First-principles data

| Compound | Symmetry | Case | Theory | Remark | Result | lab value |
|---|---|---|---|---|---|---|
| InSiTe3 | C2/m | - | rev-vdW-DF2 | - | computed band gap 0.39 eV | - |
| rhombohedral Hg₂Mg₃SSe₄ | No. 160 | uniaxial strain ∥ [0001]: +2.4%, transverse dimensions constant | HSE06 | - | average distance from each atom to its closest neighbor 2.589 Å; minimum distance from S to its nearest neighbors 2.478 Å; longest S bond length in the first coordination shell 2.600 Å | - |
| rhombohedral Al₅N₃PAs | No. 160 | - | HSE06 | - | computed band gap 0.00 eV | - |
| Rb2MnBr4 | Fmmm | +2% uniaxial strain along [001] | B1WC | - | computed band gap 4.38 eV | - |
| tetragonal SrMnSn | No. 129 | under 1.5 GPa pressure | PBEsol | - | magnetization M 0.00 Bohr magnetons per atom | - |
| BaCuZn2 | Cmcm | +0.75% uniaxial strain along [100] | r2SCAN | - | longest Zn bond length in the first coordination shell 2.751 Å; average transverse strain -0.285 % | - |
| Re2GaC | P-6m2 | - | PET-OMAD-S (machine-learned potential) | - | bulk modulus B 270 GPa | - |
| triclinic KPH | No. 1 | +1.5% [100] uniaxial strain | HSE06 | - | average electron effective mass 0.50 m_0 | - |
| Mo2Ir3Co3 | Pm | - | MS2 | - | DOS within ~0.2 eV of EF 0.465 states/eV per atom; spin polarisation of the electronic states near the Fermi level 27.71 %; highest spin moment of any atom 1.408 Bohr magnetons | - |
| tetragonal Mg₃NbAu₄ | No. 123 | under biaxial strain of -1% in the (001) plane | WC | doubtful: the k-mesh, or the interpolation on it, may be too coarse | DOS within ~0.2 eV of EF 0.422 states/eV per atom | - |
| triclinic C₁₂H₄I₄O₂S₄ | No. 2 | under 1.5 GPa pressure | HSE06+D3(BJ) | - | cell volume per atom 15.2 Å³/atom | C12H4I4O2S4 (P-1) at ambient pressure: volume 17.76 Å³/atom (300 K, diffraction) |
| monoclinic Mn₃Ag₁₁ | No. 12 | - | SevenNet-l3i5 (machine-learned potential) | - | Voigt–Reuss–Hill shear modulus 22.77 GPa; modulus of elasticity (Hill average) 63.55 GPa; Poisson's ratio (Hill) 0.396; polycrystalline P-wave velocity 3.791 km/s; speed of sound (shear waves, polycrystal) 1.575 km/s; Debye temperature from elastic wave velocities 204.5 K | - |
| tetragonal SrIr₂SiGe | No. 107 | - | HSE06 | without LO-TO splitting | maximum zone-center phonon frequency (no LO-TO splitting) 373 cm-1 | - |
| NaLiHfTeO6 | R3 | - | SevenNet-l3i5 (machine-learned potential) | - | lowest optical-branch frequency at the BZ center (negative for an imaginary mode) 106.7 cm-1 | - |
| monoclinic C₂H₈IN | No. 12 | - | r2SCAN+D4 | - | reciprocal of the direction-averaged inverse hole effective mass 1.719 m_0 | - |
| C4Cl6 | C2/m | - | DD-RSH-CAM | - | computed direct gap Eg,dir 8.618 eV | - |
| tetragonal V₅CoSi₂ | No. 115 | - | r2SCAN | - | mass density 6.257 g cm⁻³; average distance from each atom to its closest neighbor 2.373 Å; a-axis lattice constant 4.604 Å; unit cell dimension c 4.631 Å; average distance from the Co site to its 14 nearest neighbors 2.682 Å | - |
| triclinic C₂₀H₂₄N₄O₁₀ | No. 2 | under 1.5 GPa pressure | GW (G0W0@r2SCAN) | - | computed direct gap Eg,dir 4.172 eV | - |
| triclinic AlSeCl₇ | No. 1 | - | r2SCAN+D3(BJ) | doubtful | reciprocal of the direction-averaged inverse hole effective mass 6.164 m_0 | - |
| trigonal Pb₃SSe₂ | No. 164 | under biaxial strain of -1.5% in the (0001) plane | PET-MAD-S 1.6 (machine-learned potential) | - | lowest optical-branch frequency at the BZ center (negative for an imaginary mode) 41.14 cm-1 | - |
| tetragonal Hg₃S₂Se | No. 115 | ordering with P4̄m2 symmetry, 44% of pairs unlike | HSE06 | - | computed band gap 0.17 eV | - |
| HfSn2S5Se | Cm | at 1.5 GPa | r2SCANh | - | computed band gap 1.35 eV | - |
| A-lanthanum sesquioxide | - | +1.5% shear, axes [11̄00] and [0001] | TASK | doubtful | average electron effective mass 1.53 m_0 | - |
| monoclinic Ag₈Sn₃ | No. 12 | - | MS0 | - | DOS within ~0.4 eV of EF 0.294 states/eV per atom | - |